First-principles data

At the B3LYP level, pyrochlore Ta2Sn2O7 shows a calculated Eg^dir of 2.96 eV.
At the r²SCAN+D4 level, KEuGeS4 (P21) (remark: without LO-TO splitting) shows a highest Γ-point phonon frequency of 407 1/cm.
Experiment gives K4Si23 (Pm-3n) a volume of 20.24 Å³/atom (diffraction). According to BLYP, K4Si23 (Pm-3n) has a volume per atom of 22 Å3/atom.
At the RPBE level, BaV2O6·H2O (P2_12_12_1, #19) (remark: it relaxed far from the starting structure) shows an isotropic shear modulus of 10.8 GPa, an isotropic modulus of elasticity E of 26.2 GPa, an isotropic Poisson's ratio of 0.209, a c11 of 39.0 GPa, a c12 of 12.2 GPa and a c13 of 8.1 GPa.
In experiments on SnBaO3 (Pm-3m), the static permittivity is 17 (perovskite). At the r²SCANh level, cubic SnBaO3 (Pm-3m, #221) shows a static k value of 17.
In the lab, YNi2B2C (I4/mmm) shows a bulk modulus of 180 GPa (body-centred tetragonal borocarbide, single crystal, resonant ultrasound spectroscopy). According to B3LYP, YNi2B2C (I4/mmm) has a compression modulus of 177 GPa.
At the r2SCAN level, spinel Cr2NiO4 (Fd-3m, #227) shows an isotropic shear modulus of 61.9 GPa, an isotropic modulus of elasticity E of 168 GPa and an isotropic Poisson's ratio of 0.354.
Experimentally, TlCl (Pm-3m) has a C44 of 7.69 GPa (cubic, single crystal, 298 K). At the optB88-vdW level, CsCl-type TlCl shows a c33 of 46.6 GPa, a c44 of 9.9 GPa and a c66 of 9.9 GPa.
At the AM05 level, tetradymite-type Sb2Te2Se (R-3m) shows a longitudinal sound speed of 2.66 km/s, a transverse sound velocity of 1.62 km/s and a θD of 160 K.
Experimentally, GaCuS2 (I-42d) has a bulk modulus of 97 GPa (chalcopyrite). At the r²SCAN, under hydrostatic pressure level, chalcopyrite GaCuS2 (I-42d, #122) shows a compression modulus of 86 GPa.
As measured, CuCl (F-43m) has a zone-centre LO phonon of 217 cm⁻¹ (single crystal). According to r²SCAN+rVV10, zincblende CuCl (F-43m, #216) has a highest Γ-point phonon frequency including LO-TO splitting of 202 1/cm and a longitudinal optical phonon frequency at the Γ point of 202 1/cm.
Experimentally, Li (Im-3m) has a volume of 21.05 Å³/atom (20 K, diffraction). At the HSEsol level, Li (Im-3m) shows a volume per atom of 21 Å3/atom.
According to PBE+D3, CrS (C2/c) (remark: D3 may have made this false) has a lattice parameter along the a axis of 3.717 angstrom, a unit cell dimension b of 5.712 angstrom, a cell parameter along the c axis of 6.093 angstrom and a ∠(a, c) of 100.50 degrees.
In the lab, MgBa3Sb2O9 (P63/mmc) shows a static permittivity of 21.5 (ceramic, at 5.1 GHz). At the HSEsol level, MgBa3Sb2O9 (P6_3/mmc, #194) shows a static k value of 18.
Experiment gives IrNa2O3 (C2/m) a band gap of 0.34 eV (monoclinic layered honeycomb, single crystal, 130 K, angle-integrated photoemission with in-situ potassium deposition). At the SCAN level, IrNa2O3 (C2/m, #12) shows a calculated bandgap of 0.0 eV.
Measurements on TiBaO3 (Pm-3m) find a volume of 13.14 Å³/atom (298 K, diffraction). According to r²SCAN0, cubic TiBaO3 has a volume per atom of 12 Å3/atom.